{"formula": "rhombohedral In₃Al₂PSb₄(112̄0)", "sg": "R3m", "case": "8.8 Å film", "xc": "HSE06", "conduction band minimum below the vacuum level [eV]": 3.7}
{"formula": "BeZn3S4", "sg": "P-43m", "xc": "OFR2", "volume per atom [A^3/atom]": 18}
{"formula": "monoclinic ZrSnS₂Se₂", "sg": "Cc", "xc": "r²SCAN", "cell length a [Å]": 10.59, "lattice parameter b [Å]": 10.94, "unit-cell parameter c [Å]": 7.477}
{"formula": "tetragonal SrNiSn₃", "sg": "I4mm", "measured": "volume = 24.44 Å³/atom (diffraction)", "xc": "r²SCAN", "volume per atom [A^3/atom]": 25}
{"formula": "LaScAgGa", "sg": "F-43m", "case": "neutral Ag vacancy, 32-atom cell, from the pure elements", "xc": "PBEsol", "ΔEf [eV]": 0.7}
{"formula": "monoclinic Bi₂Sb₄SeTe₈", "sg": "Cm", "case": "two-dimensional (2D) nanosheet, 1 layer", "xc": "PBEsol+D3", "remark": "doubtful: it includes the strain energy of another functional's geometry", "E_form [eV/atom]": -0.1}
{"formula": "tetragonal Pt₃Ag₂(110)", "sg": "I4/mmm", "case": "5.9 Å film", "xc": "MACE-MPA-0 (machine-learned potential)", "surface energy σ [J/m^2]": 1.4}
{"formula": "monoclinic LaFe₄Al₈", "sg": "C2/m", "case": "gallium substituting for aluminum (GaAl) (10-fold site), 1 in 16", "xc": "HSE06", "DOS near EF (about ±0.4 eV) [states/eV per atom]": 0.297, "degree of spin polarisation around EF [%]": -23.73, "total spin moment per cell [Bohr magnetons]": 20.8, "largest single-site spin moment (m_max) [Bohr magnetons]": 2.874}